Computed values

- CaCu5-type LaCo5, -2% biaxial strain in the (0001) plane: GGA-PBEsol volume 13.5 Å³ per atom [measured: unstrained LaCo5 (P6/mmm): volume = 14.96 Å³/atom (diffraction)]
- titanium tantalum carbide (TiTa3C4) (space group Pmmm, No. 47): GGA-PBE (remark: doubtful: the k-mesh, or the interpolation on it, may be too coarse) density of states at the Fermi level 0.362 states/eV per atom
- ordered PbS0.5Te0.5 (space group C2/m, No. 12): PET-OMat-S (machine-learned potential) energy of formation -0.39 eV per atom
- scandium copper indium oxide (ScCu2InO4) (space group C2/m, No. 12), -3% biaxial strain in the (001) plane, other dimensions held: LDA mean distance to the nearest neighbour 1.841 Å, shortest distance from In to its first shell of neighbours 2.103 Å, longest distance from In to its first shell of neighbours 2.142 Å
- ordered Ge0.5Si2.5N4 (space group R-3m, No. 166), +2.4% biaxial strain in the (0001) plane: SevenNet-0+D3(BJ) (machine-learned potential) volume 8.9 Å³ per atom
- Ti6BSi2 (space group P-62m, No. 189), +3% biaxial strain in the (0001) plane: PET-OMAD-S (machine-learned potential) energy relative to the unstrained cell 19.80 meV/atom, mean in-plane stress, positive in tension 6.892 GPa
- VSiC2 (space group P3m1), -0.8% biaxial strain in the (0001) plane: GGA-PBEsol density of states within about 0.2 eV of the Fermi level 0.432 states/eV per atom, energy relative to the unstrained cell 1.918 meV/atom, mean in-plane stress, positive in tension -3.353 GPa
- Sr3GeS (space group P3m1), +2% biaxial strain in the (0001) plane: GGA-PBEsol energy relative to the unstrained cell 3.959 meV/atom, mean in-plane stress, positive in tension 1.160 GPa
- tin silicide (SnSi11) (space group R3, No. 146), +4.5% biaxial strain in the (0001) plane: GFN1-xTB (tight binding) volume 24.3 Å³ per atom
- demicheleite-(Br) (BiSBr): PBE+D3(BJ) static permittivity 34.4
- Al2NP (space group Pmn2_1, No. 31): PET-OMat-S (machine-learned potential) volume 14.9 Å³ per atom
- niobium molybdenum telluride (NbMoTe3) (space group P2_1/m, No. 11): GGA-PBE mean distance from the Te site to its first shell of neighbours 2.834 Å
- Co-Ni-Cu compound CoNiCu (space group P3m1, No. 156): LDA (remark: doubtful: it includes the strain energy of another functional's geometry) energy of formation 0.11 eV per atom
- Na2TeO (space group P31m): MACE-MPA-0 (machine-learned potential) (remark: without LO-TO splitting) top optical phonon 469 cm⁻¹
- barium calcium sulfide (BaCa2S3) (space group P-3m1, No. 164): PET-OMat-S (machine-learned potential) elastic constant C44 38.38 GPa
- barium hafnium ruthenium oxide (Ba2HfRuO6) (space group Fm-3m, No. 225): GGA-PBEsol energy of formation -2.73 eV per atom